[PBEsol] B2Al4P5As in P3m1: min. optical phonon freq. at Γ (imag. as negative) = 55.38 1/cm
[LDA] Mo₂RhIr intermetallic in #47: mean magnitude of the group velocity on the Fermi surface = 5.997 10⁵ m/s
[LDA] CoBi intermetallic in #194, lattice fixed to that of CoSb (remark: without LO-TO splitting): highest phonon wavenumber at q = 0 (without LO–TO splitting) = 302 1/cm
[r2SCAN] Al2B2P3As in P3m1, +1.5% shear strain between [0001] and [11-20]: theoretical direct band gap = 0.578 eV
[HSE06] Ag2ZnPbTe4 in I-42m, at 1 GPa: DOS within ~0.2 eV of EF = 0.082 states/eV per atom
[r2SCAN] Te₃SeO₁₂ in #3: mean Te–neighbor distance (6 nearest neighbors) = 1.939 Å, mean Se–neighbor distance (6 nearest neighbors) = 1.816 Å
[PBEsol] Al₅As₂Sb₃ in #119: bulk modulus B0 = 60 GPa
[r²SCAN+rVV10] H2AlBr5 in P1 (remark: doubtful: it includes the strain energy of another functional's geometry): ΔEf = -0.9 eV per atom
[PBEsol] Ag2Zn2TeO6 in C2/m (remark: doubtful): average high-frequency dielectric constant = 4.553, n∞ (orientational average) = 2.134
[HISS] molybdenum mononitride in #194, ε_biax = +2.4% in the (10-10) plane: theoretical Eg = 0.0 eV; vs measured: unstrained MoN (P63mc): band gap = 0 eV (a metal, no gap)
[r2SCAN] MgCaZn3Te5 in Imm2: average volume per atom = 32 Å³ per atom
[DD-r²SCANH] CsIS₃ in #160: theoretical Eg = 2.0 eV
[HSE06] Hf₂CB in #129: average volume per atom = 13 Å³ per atom
[r2SCAN] barium monoaluminate in #40, ε_biax = +1% in the (001) plane: d_max from O to its first coordination shell = 1.757 Å, (001) out-of-plane strain = -0.804 %
[rVV10] W₃NbC₂N₂ in #25: average volume per atom = 11 Å³ per atom
[MEAM (force field)] D022 VNi3 in I4/mmm, +2.25% shear strain between [100] and [001]: min. optical phonon freq. at Γ (imag. as negative) = 129.2 1/cm
[PET-OMAD-S (machine-learned potential)] W₃GeO₈ in #71: elastic Debye temperature θD = 429.2 K
[HSE06] AgCuHgSnS₄ in #82, under biaxial strain of +1.5% in the (100) plane, other dimensions fixed: theoretical direct band gap = 0.778 eV, E_strain = 3.995 meV/atom, direction-averaged in-plane stress σip (positive for tension) = 1.804 GPa
[HSE06] hexagonal Gd2O2S in P-3m1: average volume per atom = 17 Å³ per atom; vs measured: volume = 17.15 Å³/atom (293 K, diffraction)
[HSE06] BaAu₂Ga intermetallic in #166, lattice fixed to that of BaCu₂Ga: DOS within ~0.2 eV of EF = 0.364 states/eV per atom, mean magnitude of the group velocity on the Fermi surface = 8.428 10⁵ m/s
[r2SCAN] lead titanium fluoride (PbTiF₆) in #225, +1.5% uniaxial deformation along [001]: crystal density = 3.745 g/cm3, avg. NN distance rNN = 1.946 Å, d_min(F–first shell) = 1.873 Å, d_max from F to its first coordination shell = 1.879 Å, average transverse strain = -0.142 %
[vdW-DF-cx] Zr₂SSeTe₂ in #156: theoretical Eg = 0.0 eV
[GFN1-xTB (tight binding)] SnSi₂Ge₃ in #156, under biaxial strain of -1.5% in the (0001) plane, other dimensions fixed: E_strain = 6.138 meV/atom, direction-averaged in-plane stress σip (positive for tension) = -2.693 GPa
[RPA@r²SCAN] LiSiNO in #160: ΔEf = -1.9 eV per atom
[TPSS] Mg2AsP7 in P1: average volume per atom = 20 Å³ per atom
[SevenNet-0 (machine-learned potential)] HfPtCu₂ intermetallic in #123: ΔEf = -0.5 eV per atom
[HSE06] lead cadmium telluride (PbCd₂Te₃) in #9: theoretical Eg = 1.9 eV
[HISS] Na₂HgSiSe₄ in #121: second-order elastic constant C13 = 13.26 GPa, second-order elastic constant C33 = 92.20 GPa, second-order elastic constant C44 = 9.70 GPa, ν (Hill average) = 0.315, longitudinal wave velocity of the polycrystalline aggregate = 3.020 km s⁻¹, transverse sound velocity vt of the polycrystalline aggregate = 1.569 km s⁻¹
[HSE06] InAl₂NP₂ in #44: electron band mass = 0.19 m_e
[HSE06] NbC in Amm2: theoretical Eg = 0.0 eV; vs measured: NbC (phase not stated): band gap = 0 eV (a metal, no gap)
[r2SCAN] Cu₂HgSiSe₄ in #121: ΔEf = -0.4 eV per atom
[AM05] GaAl2B2Sb5 in R3m, -1.5% uniaxial strain along [0001], other dimensions held: E_strain = 2.589 meV/atom, σ (uniaxial, tension positive) = -2.257 GPa